[GGA-PBEsol] CaNiC in P42/mmc, at the lattice parameters of CaNiN: magnetic moment per atom = 0.00 μ_B/atom
[HSE06 hybrid DFT] MnSiO3 (manganese metasilicate) in R-3, +0.8% (0001) biaxial strain: ε⊥ (normal to the (0001) plane) = -0.510 %
[HLE17] w-BN in P63mc, +2.25% shear strain between [11-20] and [1-100]: computed E_gap = 6.61 eV [experiment: unstrained BN (h-BN, P63/mmc): band gap 5.9 eV (approximate)]
[r2SCAN meta-GGA] Pt3ZnGa2 in P4/mmm (remark: without LO-TO splitting): highest phonon wavenumber at q = 0 (without LO–TO splitting) = 196 cm⁻¹
[GGA-PBEsol] Y2Ag5PtP2 in Fmm2: volume per atom = 18.6 Å3/atom
[HSEsol] Y2La4Pd3Pt3 in I4/mmm, at the lattice parameters of Ca2La4Pd3Pt3: computed E_gap = 0.00 eV
[r2SCAN meta-GGA] La3CoSn in Pm-3m, -1.6% (111) biaxial strain: cell parameter a = 5.245 Å, mass per unit volume = 6.844 g/cc, mean nearest-neighbour (NN) spacing = 2.833 Å, minimum first-shell distance around La = 2.622 Å, longest La bond length in the first coordination shell = 2.622 Å, ε⊥ (normal to the (111) plane) = 0.963 %
[PET-MAD-S 1.6 (machine-learned potential)] V4AuSiC2 in P-6m2: volume per atom = 11.7 Å3/atom
[HSE06 hybrid DFT] NaTe in P63/mmc: volume per atom = 32.4 Å3/atom
[GGA-PBEsol] Cs3NbO2S2 in Imm2 (remark: without LO-TO splitting): highest phonon wavenumber at q = 0 (without LO–TO splitting) = 812 cm⁻¹
[SevenNet-0 (machine-learned potential)] Ca6Sn2NF in Fm-3m: Γ-point frequency of the computational cell's topmost phonon branch = 385.9 cm⁻¹
[WC] In3AlP4 in Pm: computed lowest direct band-gap energy E_dir = 1.013 eV [experiment: In3AlP4 (alloy, P63mc): band gap 2.05 eV (nanostructure, 300 K, cathodoluminescence)]
[r²SCAN+SOC] Pt2Si (diplatinum silicide) in P4/nmm (remark: doubtful: the average over energy may be far from the value at the Fermi level itself, and can even change the other way): mean density of states in a window of roughly ±0.2 eV centred on EF = 0.223 states/eV per atom
[GGA-PBEsol] Sr4Au4Bi3Sb in P-43m: vt (polycrystal) = 1.501 km s⁻¹, Debye temperature derived from elastic moduli = 163.3 K
[r2SCAN meta-GGA] YGaOSe2 in P4/nmm: E_form = -1.96 eV atom⁻¹
[rev-vdW-DF2] TiZr4 in I4/m: mean density of states in a window of roughly ±0.2 eV centred on EF = 1.534 states/eV per atom